formula  symmetry  theory  result  experimental value
tetragonal CsPb2Br5  No. 140  vdW-DF3-opt2  rigidity modulus μ of the isotropic aggregate 11.2 GPa; aggregate Young's modulus 28.2 GPa; ν (polycrystalline) 0.255; elastic stiffness constant C11 39.3 GPa; elastic stiffness constant C12 22.6 GPa; elastic stiffness constant C13 10.6 GPa  -
hexagonal MnPtGa  -  BLYP  mean atomic volume 16.0 Å3/atom  volume 15.08 Å³/atom (diffraction)
monoclinic TaPt3  No. 11  GGA-PBEsol  a 4.870 Å; lattice parameter b 5.536 Å; angle between the a and c axes 100.63 °  -
orthorhombic Cs2ZnSn3Se8  No. 19  HSE06+D3  computed E_gap 1.96 eV  band gap 2.12 eV (orthorhombic)
monoclinic OsGe2  No. 12  r2SCAN, corrected for spin-orbit coupling  formation energy per atom -0.04 eV atom⁻¹  -
NaCl-type BaO  -  HSEsol  zone-center transverse-optic mode frequency ω_TO 106 cm^-1  zone-centre TO phonon 132 cm⁻¹ (cubic)
vacancy-ordered double perovskite Cs2TeBr6  -  r2SCAN meta-GGA  formation energy per atom -1.24 eV atom⁻¹  -
rhombohedral Co3Sn2S2  No. 166  RPBE  longitudinal wave velocity v_l 4.79 km/s; transverse speed of sound 2.72 km/s; Debye temperature T_D 355 K  -